Simulation summary

AgIn5S8 [Pmma]
functional: HSE06
calculated bandgap: 1.52 eV
lab value: AgIn5S8 (alloy, Fd-3m): band gap 1.9 eV (20 K, optical absorption edge)

NaLuTe₂ [R-3m]
functional: the study of doping limits (r²SCAN+rVV10, against HSE06's band edges)
n-type pinning energy below the CBM: -0.517 eV
p-type Fermi level limit above E_v: -0.25 eV